First-principles data

Compound & Space group & Case & Theory & Calculated bandgap energy [eV] & experiment \\
\hline
(100)-oriented FrAuSe surface & #63 & 14.6 Å film & TASK & 2.92 & - \\
AsP & P21/m & sheet, 3 layers & vdW-DF2 & 0.77 & bulk AsP (alloy, Cmce): band gap = 0.23 eV (FTIR absorption) \\